First-principles data

## cubic PdMn7 in Fm-3m, under biaxial strain of -1% in the (001) plane
DFT-r2SCAN results
remark: doubtful
volume: 15.4 Å^3/atom

## rhombohedral KErTe2 in R-3m
DFT-r2SCAN results
remark: doubtful: the cell isn't fully relaxed
largest atomic spin magnetic moment: 2.876 Bohr magnetons

## hexagonal LaAgCuGa3 in P-6m2
DFT-PBEsol results
remark: without LO-TO splitting
highest-frequency Γ mode without LO–TO splitting: 238 1/cm

## beta-PbO2 in P42/mnm
PET-OMat-S (machine-learned potential) results
remark: without LO-TO splitting
highest-frequency Γ mode without LO–TO splitting: 571 1/cm
experiment: highest zone-centre phonon = 653 cm⁻¹ (Raman)

## monoclinic Mg2Cd2Hg2TeS5 in C2, under uniaxial strain of +3% in the [010] direction
DFT-PBEsol results
remark: without LO-TO splitting
highest-frequency Γ mode without LO–TO splitting: 336 1/cm

## trigonal Ga2BP3 in P3m1, +2.4% [0001] uniaxial strain, lateral dimensions fixed
B3LYP results
calculated band-gap energy: 2.13 eV

## hexagonal LaZnSi in P63/mmc
optB86b-vdW results
remark: without LO-TO splitting
highest-frequency Γ mode without LO–TO splitting: 325 1/cm

## orthorhombic Sc6AlN7 in Immm
DFT-HSE06 results
remark: without LO-TO splitting
highest-frequency Γ mode without LO–TO splitting: 733 1/cm

## 2H-tungsten diselenide
rVV10 results
calculated band-gap energy: 0.92 eV
experiment: band gap = 1.2 eV (layer-type)

## rhombohedral lanthanum ferrite, under biaxial strain of +2.4% in the (0001) plane
sX-LDA results
largest atomic spin magnetic moment: 4.517 Bohr magnetons
experiment: unstrained LaFeO3 (Pnma): ordered moment = 4 μB (for Fe, 290 K, neutron powder diffraction)

## wurtzite-stannite MgCu2SiSe4
DFT-r2SCAN results
frequency of the lowest Γ-point optical mode (negative values denote imaginary frequencies): 45.36 1/cm
mean electronic dielectric constant ε_∞: 7.041
static refractive index n(0) averaged over directions: 2.654

## KLiO in F-43m
HISS results
remark: doubtful
hole effective mass (harmonic mean over directions): 3.972 m₀

## tetragonal Cr2Mn3Al in P4/mmm, under an applied pressure of 20 GPa
DFT-HSE06 results
frequency of the lowest Γ-point optical mode (negative values denote imaginary frequencies): 177.5 1/cm

## orthorhombic GaAlTe3 in Cmc21
rVV10 results
B_0: 31 GPa

## orthorhombic Ta2O5 (tantala) in Cmmm, under biaxial strain of +2.4% in the (100) plane
DFT-PBEsol results
calculated band-gap energy: 2.16 eV
experiment: unstrained Ta2O5 (phase not stated): band gap = 4.2 eV (300 K)

## monoclinic Mg4InGaAs2N8 in Pm
DFT-PBEsol results
B_0: 143 GPa

## tetragonal K4Sr4AsPBi2 in I4mm
DFT-PBEsol results
remark: doubtful
mean electronic dielectric constant ε_∞: 6.704
static refractive index n(0) averaged over directions: 2.589

## MoAl in P63/mmc
DFT-PBEsol results
density of states within about 0.2 eV of the Fermi energy: 0.658 states/eV per atom
avg. Fermi velocity v_F: 5.751 10⁵ m/s

## monoclinic Pd8SnGe in C2/m
optB86b-vdW results
calculated band-gap energy: 0.00 eV

## hexagonal PtPd in P-6m2
SOGGA results
E_form: 0.01 eV per atom

## D022-Mn3Ga in I4/mmm
DFT-r2SCAN results
magnetic moment: 0.50 μB/atom
experiment: saturation moment per atom = 0.25 μB (tetragonal D0_22, approximate value)

## kesterite Cu2ZnGeTe4, +2% [100] uniaxial strain, lateral dimensions fixed
DFT-r2SCAN results
frequency of the lowest Γ-point optical mode (negative values denote imaginary frequencies): 57.34 1/cm

## trigonal PbRuTeO6 in P312, (0001)-plane biaxial strain: +2%, cell clamped out of plane
DFT-HSE06 results
average nearest-neighbour interatomic distance: 2.030 Å
minimum first-shell distance around Te: 1.949 Å
distance from Te to its farthest first-shell neighbor: 1.949 Å

## tetragonal MgS (magnesium sulfide) in P42/mnm, under biaxial strain of -2% in the (110) plane
DFT-r2SCAN results
volume: 23.1 Å^3/atom
experiment: unstrained MgS (Fm-3m): volume = 17.61 Å³/atom (diffraction)

## InSe in C2/m, +1.5% biaxial strain in the (100) plane
PET-MAD-S 1.6+D3(BJ) (machine-learned potential) results
remark: doubtful: it relaxed to a cell whose proportions differ from the given one's by over 8%
volume: 27.5 Å^3/atom

## tetragonal Ta2Ru in I4/mmm
DFT-HSE06 results
remark: doubtful: it includes the strain energy of another functional's geometry
E_form: -0.43 eV per atom

## BaPbSe2 in P4/mmm
DFT-r2SCAN results
calculated density: 6.296 g/cm³
average nearest-neighbour interatomic distance: 3.204 Å
cell parameter a: 4.548 Å
lattice parameter c: 6.408 Å
average distance from the Ba site to its 6 nearest neighbors: 3.212 Å

## orthorhombic Ba3CaS4 in Cmmm
DFT-r2SCAN results
hole effective mass (harmonic mean over directions): 0.596 m₀

## Ca3GaN in Pm-3m
DFT-r2SCAN results
frequency of the lowest Γ-point optical mode (negative values denote imaginary frequencies): 107.8 1/cm
electron mean free path λ (300 K): 4.946 nm

## monoclinic InGa2P2Sb in Cm
SG4 results
calculated band-gap energy: 0.00 eV

## Mg2Zn5S7 in R3m
DFT-PBEsol results
remark: without LO-TO splitting
highest-frequency Γ mode without LO–TO splitting: 413 1/cm

## orthorhombic SrSbNO2 in Ima2
DFT-PBEsol results
remark: doubtful
hole effective mass (harmonic mean over directions): 1.252 m₀